Simulation summary

r2SCAN run on ThCr2Si2-type LaCo2P2 in I4/mmm, at a pressure of 6 GPa finished: density of states within about 0.2 eV of the Fermi level = 0.565 states/eV per atom, spin polarisation near the Fermi level = 23.30 %, largest spin moment on one atom = 0.681 μB [measured: LaCo2P2 (I4/mmm): ordered moment = 0.44 μB (for Co, by neutron diffraction, on a polycrystal)]
r2SCAN+rVV10 run on Ta2W2Mo in I4mm finished: density of states within about 0.2 eV of the Fermi level = 0.488 states/eV per atom